{"formula": "GeSiC", "sg": "P1, no. 1", "case": "Sb_Ge defect (site 3 of 4), 1 in every 8 substituted", "xc": "r2SCAN", "average DOS within approximately ±0.4 eV of the Fermi level [states/eV per atom]": 0.152}
{"formula": "TiAl3", "sg": "I4/mmm", "case": "V substituting for Ti (site 1 of 2), 25% V", "xc": "HSE06", "average DOS within approximately ±0.4 eV of the Fermi level [states/eV per atom]": 0.283}
{"formula": "YGa₄Al", "sg": "Pmma, no. 51", "case": "Al_Ga× defect (next to 1 Al, 8 Ga and 3 Y), 48-atom supercell, referenced to the pure elements", "xc": "HSE06", "remark": "doubtful: it includes the strain energy of another functional's geometry", "defect formation energy [eV]": 0.1}
{"formula": "HfVS2Se2", "sg": "Cm", "case": "sheet, 1 layer", "xc": "PET-OMat-S (machine-learned potential)", "remark": "doubtful: it includes the strain energy of another functional's geometry", "formation energy per atom [eV/atom]": -1.1}
{"formula": "Pd₃AgSe₆", "sg": "R3, no. 146", "case": "Ag_Pd× defect (site 1 of 3), 40 atoms/cell", "xc": "vdW-DF-C09", "remark": "doubtful", "average DOS within approximately ±0.4 eV of the Fermi level [states/eV per atom]": 0.483}
{"formula": "PuPt", "sg": "Cmcm, no. 63", "case": "(001) facet, 17.0 Å thin film", "xc": "PBEsol", "computed energy band gap [eV]": 0.0}
{"formula": "Cs₂HfCl₄Br₂", "sg": "C2/m, no. 12", "case": "(001) facet, 12.2 Å thin film", "xc": "PBEsol", "VBM depth below vacuum [eV]": 6.5}
{"formula": "VCo", "sg": "Pm3̄m, no. 221", "xc": "HSE06", "average DOS within approximately ±0.4 eV of the Fermi level [states/eV per atom]": 0.258, "spin polarisation of the electronic states near the Fermi level [%]": 61.96, "largest on-site spin moment [μ_B]": 1.852}
{"formula": "RbKBi₂O₄", "sg": "C2, no. 5", "case": "(100) facet, 6.5 Å thin film", "xc": "HISS+SOC", "VBM depth below vacuum [eV]": 5.7}
{"formula": "Ti₂Sn₃Se₁₀", "sg": "P1̄, no. 2", "case": "Te_Se defect (site 2 of 5), 1 in every 20 substituted", "xc": "HSE06+D3(BJ)", "average DOS within approximately ±0.4 eV of the Fermi level [states/eV per atom]": 0.192}
{"formula": "La₂Pt₃AuSi₄", "sg": "P4̄m2, no. 115", "case": "Pt_Si× defect (site 1 of 3), 30-atom supercell, referenced to the pure elements", "xc": "r²SCAN+rVV10", "defect formation energy [eV]": 1.4}
{"formula": "delafossite AgInO₂", "xc": "HSE06", "computed max. energy gap near EF [eV]": 1.619, "computed E_gap (HOMO-LUMO) [eV]": 1.619, "experiment": "band gap 2.05 eV (3-layer polytype, powder, diffuse reflectance)"}
{"formula": "BaCaCdSb₂", "sg": "Cmc2₁, no. 36", "case": "Hg_Cd defect, 1 in every 6 substituted", "xc": "r2SCAN", "substitution energy [eV]": 0.4}
{"formula": "ThPt₂Si₂", "sg": "Fmmm, no. 69", "xc": "PBEsol", "cell volume per atom [Å^3/atom]": 18}
{"formula": "Sc₆AlN₇", "sg": "I4/mmm, no. 139", "xc": "MACE-MPA-0 (machine-learned potential)", "bulk modulus K [GPa]": 197}
{"formula": "Au₃Ag₇In₂", "sg": "P3m1, no. 156", "xc": "r2SCAN", "average DOS within approximately ±0.4 eV of the Fermi level [states/eV per atom]": 0.307}